Simulation summary

At the HSE06@PBE level, GaAlN2 (P3m1) shows a calculated band gap of 4.4 eV.
At the PBEsol level, Ge₃C (P3m1) shows a density of 5.581 g/cm³, a mean distance to the nearest neighbour of 2.145 Å, a lattice constant a of 3.611 Å, a lattice constant c of 12.12 Å and a mean distance from the C site to its 4 nearest neighbours of 2.121 Å.
At the PET-OMat-S (machine-learned potential) level, PtNiGeSi (Pmn2₁) shows a shear modulus (Hill average) of 51.47 GPa and a Young's modulus (Hill average) of 138.2 GPa.
At the PBE level, Ba₂Cu₃O₄Cl₂ (I4/mmm) (applied [001]–[100] shear of +2.25%) shows a density of states within about 0.4 eV of the Fermi level of 0.286 states/eV per atom.
According to PBEsol, zirconium titanate (F-43m) (cell parameters taken from GeTiO₄) (remark: doubtful) has a mean distance to the nearest neighbour of 1.722 Å.
At the PBE level, Sr2HfSnO6 (P4/mmm) (started as P4mm) (remark: doubtful: it includes the strain energy of another functional's geometry) shows an energy of formation of -2.7 eV per atom.
At the MACE-MPA-0+D3(BJ) (machine-learned potential) level, AgBiPI (R3m) shows a volume of 26 Å³ per atom.
At the vdW-DF2 level, CaMn2Ga2 (I4/mmm) (remark: doubtful: it includes the strain energy of another functional's geometry) shows an energy of formation of -0.1 eV per atom.
At the PBE level, potassium tetrafluoroargentate(II) (C2/m) shows a density of states within about 0.2 eV of the Fermi level of 0.600 states/eV per atom.
Experimentally, unstrained ZnS (cubic, F-43m) has a band gap of 3.67 eV (298 K). At the GW (G₀W₀@PBE) level, zinc-blende ZnS (F-43m) ([001] axis strained uniaxially by -0.8%) shows a calculated band gap of 3.1 eV.
At the PBE level, GaAlAsSb (P3m1) (biaxially strained by -0.5% in the (0001) plane) shows a lowest optical phonon at the zone centre (negative if imaginary) of 48.37 cm⁻¹.
As measured, unstrained CsPbF3 (Pm-3m) has a volume of 21.77 Å³/atom (diffraction). At the r²SCAN level, cubic perovskite cesium lead fluoride ([001] axis strained uniaxially by +1.5%) shows a volume of 23 Å³ per atom.